Calculated properties

* TaSi2 (P4/nmm, No. 129), same cell size and shape as TaGe2: HSE06 computed band gap 0.00 eV; vs observed: unstrained TaSi2 (P6422): band gap 0 eV (a metal, no gap)
* chalcopyrite Ga0.5Al0.5N, -2.25% biaxial (001) strain at constant perpendicular cell length: PBEsol computed band gap 3.16 eV
* AgTe2S (Cm, No. 8): HISS computed band gap 0.00 eV
* R-Nb2O5, +5.4% [010]/[001] shear strain: HSE06 computed band gap 3.70 eV; vs observed: unstrained Nb2O5 (phase not stated): band gap 3.4 eV (approximate)
* Pd4AuSn (C2/m), +0.75% uniaxial strain along [001]: SOGGA computed band gap 0.00 eV
* In4Pt3 (Cmmm, No. 65): TPSS computed band gap 0.00 eV
* AlYO2S (P4mm, No. 99): HSE06 computed band gap 4.67 eV
* Mo5Ta3 (P4mm, No. 99): HSE06 computed band gap 0.00 eV
* BeAg2SiTe4 (I-4): HSE06 computed band gap 1.72 eV
* B3AlN3As (Pm, No. 6): LDA computed band gap 0.00 eV
* CoPdNi4 (Cmmm): WC computed band gap 0.00 eV
* Mo (Im-3m), -1% uniaxial strain along [110]: HSE06 computed band gap 0.00 eV; vs observed: unstrained Mo (Im-3m): band gap 0 eV (a metal, no gap)